DFT results

According to RPA, on RPBE's structures, the (11-21) surface of ScNb2B6 (P6/mmm) has an adsorption energy of CO in the RPA of -0.93 eV. According to GGA-PBEsol, monoclinic Y$_3$Te$_2$Se (C2/m, #12) has a volume of 26.4 Å³/atom. According to r²SCAN, the (141) surface of Cu5As2 (Ibam) (remark: perhaps lowered by a distortion) has a surface energy of 0.65 J/m2. At the r²SCAN, against HSE06's band edges level, $\mathrm{Be_{Al}}$ in monoclinic GaAl$_7$N$_8$ (Cm, #8) shows a defect's deepest level, from the nearer band edge of 1.20 eV, a defect's acceptor level, above the valence-band top of 1.20 eV, a defect's classical barrier to capture of 1.97 eV and a peak energy of the acceptor's emission of 2.94 eV. At the r²SCAN+rVV10 level, SrGaAsO (P63mc) shows a bulk modulus of 68 GPa. At the r²SCAN+rVV10, against HSE06's band edges level, $\mathrm{As_{O}}$ in monoclinic C$_6$H$_{12}$O (Pc, #7) shows a defect's donor level, below the conduction-band bottom of 3.85 eV, a defect's acceptor level, above the valence-band top of 4.58 eV, a defect's deepest level, from the nearer band edge of 3.31 eV, a peak of the defect's emission of 4.03 eV and a defect's classical barrier to capture of 7.33 eV. According to HSE, tetragonal NaInTe$_2$ (I$\bar{4}$2d, #122) has a calculated least direct gap of 2.11 eV and a calculated band gap with spin-orbit coupling of 1.90 eV. According to r²SCAN+U, a (10$\bar{1}$) slab of Magnéli phase V$_5$O$_9$ has a surface energy of 1.01 J/m2. According to r²SCAN+rVV10, trigonal LaAuI (P$\bar{3}$m1, #164) has a net moment of 0.00 μB/atom. According to r²SCAN+U, triclinic V$_5$W$_3$O$_{20}$ (P1, #1) (remark: the magnetic order is undecided) has a largest atomic moment of 0.69 μB, a magnetisation of 0.10 T and a lead of parallel spins over the best other order of 0.0 meV per magnetic atom. At the r²SCAN+rVV10 level, BiBr2F (Immm) shows a net moment of 0.00 μB/atom. At the r²SCAN level, a neutral Hf vacancy in MgHf3Pt2 (Pmc21) (Hf-rich) shows a defect formation energy of 1.86 eV. At the r²SCAN level, triclinic BiRuO$_5$ (P1, #1) shows a volume of 16.8 Å³/atom. According to r²SCAN+rVV10, Sr5In2Bi6 (Pbam) has a density of 6.94 g/cm³, an energy above competing phases of -18 meV/atom and a cohesive energy of 3.19 eV/atom. According to r²SCAN, a (21$\bar{3}$0) slab of hexagonal Ba$_2$Zn$_6$Ge$_3$ (P$\bar{6}$2m, #189) (remark: perhaps lowered by a distortion) has a surface energy of 0.71 J/m2. According to r²SCAN+rVV10, wurtzite ZnTe (P63mc) has a density of 5.67 g/cm³, an energy above competing phases of 6 meV/atom and a cohesive energy of 2.60 eV/atom. When ZnTe (F-43m) is measured, the cohesive energy is 2.4 eV per atom. When ZnTe (zincblende, F-43m) is measured, the density is 5.64 g/cm³. At the r²SCAN level, weberite-type Y$_3$TaO$_7$ (C222$_1$, #20) shows an energy of formation of -3.71 eV/atom. According to r²SCAN, Ba2Y2O5 (Pbam) has a net moment of 0.00 μB/atom. According to an estimate of Ce³⁺'s light (PBEsol ΔSCF and a learned potential's force constants), C-type Gd$_2$O$_3$ has an estimated Stokes shift of Ce³⁺ of 0.36 eV and an estimated width of each of Ce³⁺'s two emission bands at 300 K of 255 meV. At the PET-MAD corrected by r²SCAN, by classical dynamics level, rhombohedral HfZrN$_2$ (R$\bar{3}$m, #166) (temperature: 1600) shows a mean linear thermal expansion from 300 K to 1600 K in dynamics under a potential corrected by DFT of 8.8 10⁻⁶/K. According to r²SCAN, a (101) slab of tetragonal Zn$_2$GeS$_4$ (I$\bar{4}$2m, #121) has a surface energy of 0.38 J/m2. At the r²SCAN level, a (010) slab of orthorhombic HoGa (Cmcm, #63) (remark: on (010), with the saddle 0.13 eV below the gas) shows a barrier to splitting gaseous NH3 in r2SCAN of 0.00 eV. According to r²SCAN, rhombohedral Sm$_3$AlO$_6$ (R$\bar{3}$, #148) has a volume of 14.0 Å³/atom. According to RPBE, a (0001) slab of hexagonal V$_2$GaC (P6$_3$/mmc, #194) (remark: on the V side of (0001), nearest to V) has a barrier to splitting adsorbed N2 in RPBE of 0.90 eV, a barrier to splitting gaseous N2 in RPBE of 0.04 eV, an energy of N2's fragments side by side in RPBE of -3.26 eV and a transition-state energy for splitting N2 in RPBE of -0.507 eV. At the r²SCAN level, the (011) surface of In3SbS2 (Immm) (remark: on (011), O next to In, H to S) shows a barrier to splitting gaseous H2O in r2SCAN of 0.45 eV and an energy of H2O's fragments side by side in r2SCAN of 0.21 eV. At the r²SCAN level, V9Fe3Ga4 (Pm) (remark: the magnetic order is undecided) shows a net moment of 0.08 μB/atom. At the r²SCAN level, Cu6Zn3Al (P21/m) shows a shear modulus of 43 GPa and a Young's modulus of 116 GPa. According to r²SCAN, interstitial O in Ti4GaN2 (Cmcm) has a binding energy of one added O atom of 3.00 eV, a volume that one added O atom takes up of 8.2 Å³ and a change of the cell's net moment with one O atom added of 0.00 μB. According to r²SCAN, a (100) slab of cubic Ca$_3$GaO (Pm$\bar{3}$m, #221) (remark: on the Ca2O side of (100), N next to Ca, H to Ca and O) has a barrier to splitting adsorbed NH3 in r2SCAN of 0.60 eV and a transition-state energy for splitting NH3 in r2SCAN of -0.01 eV. At the r²SCAN level, tetragonal RuPt$_3$ (P4/mmm, #123) shows a density of 19.22 g/cm³, an energy above competing phases of 3 meV/atom, a cohesive energy of 5.85 eV/atom and a states at Fermi level of 1.19 per eV per atom. At the r²SCAN level, the (11-1) surface of Zn16Si16CSb31 (C2) shows a surface energy of 0.62 J/m2. According to HSE, monoclinic Ag$_2$Nb$_4$O$_{11}$ (Cc, #9) has a calculated band gap of 3.63 eV. In experiments on Ag2Nb4O11 (R3c), the band gap is 3.1 eV.